Computed values

We ran DFT (PBEsol) on Ti2CSn MAX phase and found that its density of electronic states g(E) within roughly 0.2 eV on either side of the Fermi level is 0.445 states/eV per atom.

We ran DFT (PBE) on ZnTe and found that its cell volume per atom is 29.3 Å³ per atom. As measured, it has a volume of 28.22 Å³/atom (diffraction).

We ran r2SCAN+rVV10 on ε-TiH2 (No. 139) (external pressure of 6 GPa) (remark: doubtful) and found that its average Fermi velocity is 2.986 10⁵ m/s.

When antifluorite Rh2P is calculated with r2SCAN meta-GGA, the cell volume per atom is 13.9 Å³ per atom. In the lab, Rh2P (Fm-3m) shows a volume of 13.85 Å³/atom (diffraction).

We ran DFT (PBEsol) on cubic BAs (No. 216) (biaxial ε_∥ = +3%, (001) plane) and found that its conduction-band effective mass is 0.30 mₑ.

We ran PET-OMAD-S (machine-learned potential) on LaYNb2O8 (No. 5) and found that its G_VRH is 51.02 GPa, its Hill Young's modulus E_H is 135.4 GPa, its maximum zone-centre phonon frequency ω_max of the modelled cell is 776.2 cm⁻¹, its energy relative to the composition-weighted average of LaNbO4 and YNbO4 in their C2/c forms is 19.20 meV/atom, its Poisson's ratio (Hill) is 0.327 and its polycrystalline P-wave velocity is 5.862 km/s.

When HfSnS4 (I-4) is calculated with AM05, the cell volume per atom is 29.5 Å³ per atom.

We ran DFT (PBEsol) on cubic Na2S and found that its bulk modulus is 30 GPa. In experiments on it, the bulk modulus is 49.4 GPa (antifluorite).

We ran DFT (PBEsol) on Zr2VCN2 (I4mm) (on the lattice of Ti2VCN2) and found that its ρλ product along [001] is 17.06 10⁻¹⁶ Ω m².

When TiWAlC (No. 186) is calculated with PET-OMat-S (machine-learned potential), the cell volume per atom is 13.5 Å³ per atom.

We ran PET-MAD-S 1.6 (machine-learned potential) on TiNb2CN2 (I4/mmm) and found that its ΔH_f is -1.24 eV atom⁻¹.

We ran DFT-LDA on GaInN2 (No. 156) and found that its cell volume per atom is 13.2 Å³ per atom.

When CaAg (No. 123) is calculated with PET-OMAD-S (machine-learned potential) (remark: doubtful: the cell and its end members may not have kept one structure), the mixing energy relative to Ca and Ag in the Fm-3m structure is -290.3 meV/atom.

We ran DFT-LDA on SnSi5 (I-4m2) (-3% biaxial strain in the (001) plane) and found that its strain energy is 19.26 meV/atom and its mean in-plane stress σ_∥ (positive = tensile) is -4.826 GPa.

We ran RPBE on PtCu3 (P-6m2) and found that its cell volume per atom is 13.6 Å³ per atom.

When NiAs-type SnCu is calculated with SevenNet-l3i5 (machine-learned potential), the cell volume per atom is 19.3 Å³ per atom. When SnCu (P63/mmc) is measured, the volume is 19.33 Å³/atom (diffraction).

When ZnSiN2 (No. 166) (biaxial ε_∥ = -1%, (11-20) plane) is calculated with DFT (PBEsol), the G_VRH is 139.3 GPa, the Hill Young's modulus E_H is 356.7 GPa, the strain energy is 3.591 meV/atom, the mean in-plane stress σ_∥ (positive = tensile) is -6.056 GPa and the Poisson's ratio (Hill) is 0.281.

We ran PET-OMAD-S (machine-learned potential) on hexagonal YSi2 (remark: without LO-TO splitting) and found that its highest-frequency Γ mode without LO–TO splitting is 421 cm⁻¹.

We ran DFT (PBEsol) on TaW7 (No. 229) and found that its density of electronic states g(E) within roughly 0.2 eV on either side of the Fermi level is 0.419 states/eV per atom, its G_VRH is 153.0 GPa, its Hill Young's modulus E_H is 394.2 GPa, its elastic modulus C11 is 536.1 GPa, its elastic modulus C12 is 197.7 GPa and its elastic modulus C44 is 143.0 GPa.

We ran PBEsol+SOC on AlBAs2 (No. 115) ((001) in-plane biaxial strain of +2%, no out-of-plane cell relaxation) and found that its harmonic mean of the directional hole effective masses is 0.199 mₑ.

We ran DFT (PBEsol) on Sr2NBr (No. 166) and found that its cell volume per atom is 23.9 Å³ per atom. When it is measured, the volume is 24.37 Å³/atom (diffraction).

We ran DFT (PBEsol) on ZrSiC2 (No. 156) and found that its elastic modulus C33 is 216.6 GPa, its elastic modulus C44 is 35.51 GPa, its Poisson's ratio (Hill) is 0.354, its polycrystalline P-wave velocity is 7.222 km/s, its polycrystalline transverse sound velocity is 3.436 km/s and its Debye temperature from elastic constants is 487.6 K.

When CrB-type NbB (ε_[010] = +1%, uniaxial) is calculated with DFT (PBEsol), the minimum optical phonon frequency ω_min at the Γ point (imaginary modes negative) is 228.5 cm⁻¹, the EPC constant λ is 0.238 and the electronic MFP λ_e (T = 300 K) is 16.30 nm.

When HfNb3C4 (No. 221) is calculated with DFT (PBE) (remark: doubtful), the energy relative to the composition-weighted average of HfC and NbC in their Fm-3m forms is -6.722 meV/atom.